Calculated properties

* Zr3Si5C4Ge4 [P3m1], at 5 GPa: r2SCAN V/N 17 Å³/atom
* rhombohedral PbEuSeTe [R3m]: SevenNet-0 (machine-learned potential) V/N 33 Å³/atom
* Al2AsPO8 [P222]: PBE+D3(BJ) longest P–neighbour distance in the first coordination sphere 1.571 Å
* trigonal Mn₅PbSeTe₅ [P3m1]: RPBE maximum local spin moment 4.264 Bohr magnetons
* LuBiIn2O6 [P-3m1]: PBEsol formation enthalpy -2.0 eV per atom
* orthorhombic barium calcium arsenide Ba₂CaAs₂ [Cmc2₁]: revPBE (remark: doubtful: it includes the strain energy of another functional's geometry) formation enthalpy -1.2 eV per atom
* TiVO4 [Pc], -1.5% uniaxial strain along [010]: PBEsol theoretical electronic band gap 0.0 eV
* cubic lithium fluoride LiF [Fm3̄m]: HSE06@PBE theoretical smallest valence-to-conduction band gap at the same k-point 11.42 eV; vs measured: band gap = 13.6 eV (NaCl structure)
* BaAgAs [P63/mmc], +0.75% uniaxial strain along [0001]: PBE V/N 29 Å³/atom; vs measured: unstrained BaAgAs (P63/mmc): volume = 27.32 Å³/atom (diffraction)
* rhombohedral GeSb₂S₄ [R3m], (0001) in-plane biaxial strain of +1.5%: rev-vdW-DF2 theoretical electronic band gap 0.2 eV
* Y2OSe2, sheet: HSE06 VBM depth below vacuum 5.1 eV
* tetragonal PbCsClBr₂ [P4/mmm], at 2 gigapascals: PBE V/N 38 Å³/atom
* rhombohedral Mg₄CdSeTe₄ [R3̄m]: r2SCAN theoretical electronic band gap 0.4 eV
* monoclinic In₃SbS₂Se₄ [Cm]: PET-MAD-S 1.6+D3(BJ) (machine-learned potential) wavenumber of the lowest-lying optical phonon at the Brillouin zone centre (negative if imaginary) 16.47 cm^-1
* WO3 [Pm-3m], -0.5% biaxial strain in the (001) plane: PET-OMAD-S (machine-learned potential) (remark: without LO-TO splitting) highest Γ-point phonon frequency 603 cm^-1
* tetragonal barium indium tantalum oxide Ba₂InTaO₆ [P4/mmm]: PBEsol wavenumber of the lowest-lying optical phonon at the Brillouin zone centre (negative if imaginary) -117.5 cm^-1